At the vdW-DF-cx level, Zr4HfN5 in No. 71 (remark: doubtful: it includes the strain energy of another functional's geometry) shows an enthalpy of formation of -2.19 eV/atom.
At the PBE+D3(BJ) level, GaInSe2 in No. 186 shows an enthalpy of formation of -0.49 eV/atom.
At the GGA-PBE level, Ga4PAsSb2 in No. 1 (+2.25% [100] uniaxial strain) shows a distance from gallium to the furthest atom in its first coordination sphere of 2.727 Å and an avg. transverse strain ε_T of -0.477 %.
At the GGA-PBEsol level, NiIr11 in No. 187 shows a calculated energy gap of 0.00 eV.
At the GGA-PBE level, Ti3ZnLa2O10 in No. 119 ((110)-plane biaxial strain: +1.6%) shows a strain perpendicular to the (110) plane of -1.162 %.
At the PET-OMAD-S (machine-learned potential) level, Si3CGe2 in No. 156 shows a volume per atom of 17.2 Å³/atom.
At the GGA-PBE level, Nb4CN3 in No. 156 shows a density of states within about 0.4 eV of the Fermi energy of 0.415 states/eV per atom.
According to PET-OMat-S (machine-learned potential), Ni3PdCo3 in No. 146 has a softest optical mode frequency at q = 0 (negative if unstable) of 145.1 cm^-1.
According to GGA-PBE, PbLa2S4 in No. 122 has an electron effective mass of 0.57 mₑ.
According to HSE06@PBE, Zn3MgO4 in No. 156 ((0001)-plane biaxial strain: +1.6%) has a calculated energy gap of 2.99 eV. As measured, Mg0.25Zn0.75O (alloy, wurtzite, P63mc) has a band gap of 3.8 eV (film, 300 K, optical absorption).
At the HSEsol level, a 2D slab of aurous bromide (uniaxially strained in-plane by +1.5%, normal to a shortest lattice vector) shows a calculated energy gap of 2.98 eV.
At the r²SCAN level, AgSrSF in No. 129 shows an enthalpy of formation of -2.28 eV/atom.
According to GLLB-SC, Li5SbO5 in No. 12 (+3% [001] uniaxial strain) has a calculated energy gap of 5.75 eV.
According to GGA-PBEsol, AlIn3Cu4O8 in No. 10 (uniaxial strain ∥ [001]: +1%, transverse dimensions constant) has an elastic strain energy of 1.295 meV per atom and an axial stress under uniaxial loading (tensile positive) of 3.651 GPa.
At the GGA-PBEsol level, Ge2Sb2Se2Te3 in No. 8 shows an enthalpy of formation of -0.10 eV/atom.
According to GGA-PBE, niobium tetratelluride in No. 124 has an elastic tensor component C44 of 12.35 GPa.
According to PBE+D3(BJ), GaBNP in No. 187 has an enthalpy of formation of -0.06 eV/atom.
At the GGA-PBEsol level, Zn2PdTi in No. 123 shows a density ρ of 8.223 g/cm³, a mean distance to the closest neighbouring atom of 2.626 Å, a unit-cell parameter a of 2.995 Å, a unit-cell edge length c of 6.419 Å and a mean distance between the palladium site and the 8 closest atoms of 2.593 Å.
According to PW91, NbTiSr2O6 in No. 123 (uniaxial strain ∥ [100]: +1.5%, transverse dimensions constant) has a density of states within about 0.2 eV of the Fermi energy of 0.206 states/eV per atom.
At the GGA-PBEsol level, gamma''-NbNi3 in I4/mmm shows an enthalpy of formation of -0.33 eV/atom. Experimentally, NbNi3 (δ) has a formation enthalpy of -130 kJ/mol.
At the RPBE level, NbTaLi2O6 in No. 146 shows a volume per atom of 11.2 Å³/atom.
At the GGA-PBEsol level, KH2PO3S in No. 8 shows a softest optical mode frequency at q = 0 (negative if unstable) of 82.92 cm^-1, a mean clamped-ion dielectric constant of 2.797 and a zero-frequency electronic refractive index (directional average) of 1.672.
At the GW (G₀W₀@PBE) level, CuI in P4/nmm shows a calculated energy gap of 2.36 eV. As measured, CuI (F-43m) has a band gap of 2.95 eV.
At the rev-vdW-DF2 level, Pb2Si6C7Ge in No. 156 ((0001)-plane biaxial strain: -1.2%) shows a volume per atom of 13.6 Å³/atom.
At the GGA-PBE level, GaSc2N3 in No. 71 (at 5 GPa) shows a distance from gallium to the furthest atom in its first coordination sphere of 2.237 Å and a ΔV/V of -2.396 %.
At the GGA-PBEsol level, In2Sc3N5 in No. 166 ((0001)-plane biaxial strain: -1.2%) shows an electron effective mass of 0.57 mₑ.
At the GGA-PBE level, CdSc2S4 in No. 227 shows a calculated minimum direct band gap of 0.948 eV. Measurements on it find an optical gap of 2.3 eV (spinel, optical absorption).
At the HSE03 level, Sr2HfZrO6 in P4/mmm shows a calculated energy gap of 4.76 eV.
According to SevenNet-0 (machine-learned potential), AlGaSc2O6 in No. 8 (-0.75% [100] uniaxial strain) has an elastic strain energy of 0.272 meV per atom and an axial stress under uniaxial loading (tensile positive) of -1.027 GPa.
At the GGA-PBE level, Pb3ZrTi2O9 in Cmm2 (at 2.5 GPa) (remark: without LO-TO splitting) shows a top zone-centre optical mode of 748 cm^-1.
According to GGA-PBEsol, ZnMg3O4 in No. 156 ((11-20)-plane biaxial strain: +1.5%) has a volume per atom of 12.1 Å³/atom.
According to GGA-PBEsol, a sheet of SnAsSe3 has an ionization potential (IP) of 5.14 eV.